[vdW-DF-C09] Rh2NiGe (Fm-3m): magnetization M = 0.24 Bohr magnetons per atom [experiment: saturation moment per atom 0.1425 μB (4.2 K, magnetization)]
[r²SCAN] rhombohedral Ru4Co (R-3m), (10-11) face, d_slab = 9.1 Å: magnetization M = 0.60 Bohr magnetons per atom
[HSE06] Mn3Fe4Co2Ni (Pmmm), (110) surface, 8.0 Å film: magnetization M = 2.73 Bohr magnetons per atom
[HSE06] RhPd4Ni4 (I4/mmm): magnetization M = 0.67 Bohr magnetons per atom
[HSE06] rhombohedral GdLaO2 (R-3m): magnetization M = 1.71 Bohr magnetons per atom
[N12] cubic K2MnI6 (Fm-3m): magnetization M = 0.34 Bohr magnetons per atom
[r²SCAN] trigonal CoPdNi4 (P3m1), (11-20) face, d_slab = 6.3 Å: magnetization M = 0.90 Bohr magnetons per atom
[GGA-PBEsol] tetragonal Fe5Pt4Pd (P4/mmm): magnetization M = 1.61 Bohr magnetons per atom